Simulation summary

CsCl-type NdTl / GGA-PBE (remark: 4f moments left out) / net magnetic moment: 0.0 μB per atom
triclinic AgI2NaO6 in P-1 / a learned potential, on a structure that the potential relaxed and DFT didn't / volume by a learned potential, on a structure that it relaxed and DFT didn't: 17.86 Å³ per atom / formation energy by a learned potential, on a structure that it relaxed and DFT didn't: -0.589 eV per atom / energy above rivals by a learned potential, on a structure that it relaxed and DFT didn't: 90 meV per atom
cubic NpO6U in Fm-3m / r²SCAN / volume: 17 Å³ per atom
rock-salt NpO / r²SCAN / density: 14.31 g/cm³ / energy above competing phases: 88 meV/atom / cohesive energy: 6.35 eV/atom / states at Fermi level: 0.28 per eV per atom
monoclinic MnO7Rb2V2 in C2/m / r2SCAN+U (remark: the magnetic order is undecided) / largest atomic moment: 4.23 μB / magnetisation: 0.29 T / lead of parallel spins over the best other order: 0.0 meV per magnetic atom
TiPtAl in P-62m / r²SCAN / formation energy: -1.0 eV per atom
ThC2Cl2 in Pmmn / r2SCAN+rVV10 / theoretical band gap: 2.4 eV
tetragonal ordered Zr0.75Ti0.25O2 in I-42m / r²SCAN / net magnetic moment: 0.0 μB per atom
monoclinic As2BCs3 in C2/c / GGA-PBE / volume: 41 Å³ per atom
LiSrAs in P-6m2 / HSEsol / formation energy: -1.1 eV per atom
orthorhombic Ge4Ir2ThU in Immm / GGA-PBE / net magnetic moment: 0.0 μB per atom
rhombohedral Ag3Au2Cu3S4 in R-3m / r2SCANh / theoretical least direct gap: 1.20 eV / density: 7.19 g/cm³
trigonal CsF6GeRb in P312 / HSE / formation energy: -2.8 eV per atom
hexagonal BeN4Si2Sr in P-62c / derived from the RPA on formation and cohesion (on PBEsol's orbitals) / formation energy per N atom by the RPA: -2.65 eV
monoclinic CaK2Se5Y2 in P2/m / r2SCAN+rVV10 / theoretical band gap: 2.0 eV
CdMn2SnS4 in Cmmm / r²SCAN / spin polarisation of a current along its best direction: 0.0 % / largest altermagnetic splitting: 0.00 eV / mean altermagnetic splitting: 0.000 eV / lead of the best altermagnetic order over the best other: -0.4 meV per magnetic atom
K2PtBr4 in P4/mmm / r²SCAN / formation energy: -1.3 eV per atom [measured: formation enthalpy -920.5 kJ/mol (single crystal, 298 K)]
trigonal As2Ge2Sn3Te5 in P3m1 / rev-vdW-DF2 / net magnetic moment: 0.0 μB per atom
BaLa2NiO5 in P4/mbm / GGA-PBE / volume: 15 Å³ per atom
orthorhombic Fe2RbS3 in Cmcm / r²SCAN / density: 3.36 g/cm³ / energy above competing phases: -41 meV/atom / cohesive energy: 4.09 eV/atom
UB2 in P6/mmm / the Hubbard-I limit (on PBEsol, with multiplets scaled as the lanthanides' are) / f ion's valence in the Hubbard-I limit: 4 / energy to bring an electron from the filled bands into the f shell, in the Hubbard-I limit: 1.1 eV
Ruddlesden–Popper Ca3Mn2O7 in Cmc21 / r²SCAN / theoretical band gap: 1.4 eV [measured: band gap 1.29 eV (polycrystal, 295 K, diffuse reflectance)]
monoclinic GdGeNaO6Ti in Pc / r2SCAN+U (remark: the magnetic order is undecided) / net magnetic moment: 0.7 μB per atom
Ta2NiP in Amm2 / r²SCAN / theoretical band gap: 0.0 eV